Na3ScF6 (P21/c): calculated and measured properties

### Bulk modulus
| source | value | notes |
|---|---|---|
| r²SCAN | 49 GPa | calculated |
| r²SCAN+rVV10 | 52 GPa | calculated |
| experiment | 46 GPa | single crystal, high-pressure single-crystal X-ray diffraction |

### Volume
| source | value | notes |
|---|---|---|
| PET-MAD-S 1.6 (machine-learned potential) | 12.85 Å³/atom | calculated |
| PET-OMat-S (machine-learned potential) | 13.67 Å³/atom | calculated |
| r²SCAN | 12.89 Å³/atom | calculated |
| HSE06 | 13.28 Å³/atom | calculated |
| GGA-PBE | 13.75 Å³/atom | calculated |
| GGA-PBEsol | 13.11 Å³/atom | calculated |
| r²SCAN+rVV10 | 12.65 Å³/atom | calculated |
| r²SCAN+D3(BJ) | 12.65 Å³/atom | calculated |
| experiment | 13.20 Å³/atom | diffraction |

### Density
| source | value | notes |
|---|---|---|
| r²SCAN | 2.94 g/cm³ | calculated |
| r²SCAN+rVV10 | 2.99 g/cm³ | calculated |
| HSE06 | 2.847 g/cm³ | calculated |
| GGA-PBE | 2.75 g/cm³ | calculated |
| GGA-PBEsol | 2.887 g/cm³ | calculated |
| experiment | 2.87 g/cm³ | β, X-ray density, X-ray diffraction |

### Melting point
| source | value | notes |
|---|---|---|
| PET-MAD corrected by r²SCAN, by thermodynamic integration | 1150 K | calculated |
| experiment | 894 °C, or 1167 K | congruent |
| experiment | 890 °C, or 1163 K | congruent |
| experiment | 885 °C, or 1158 K | congruent |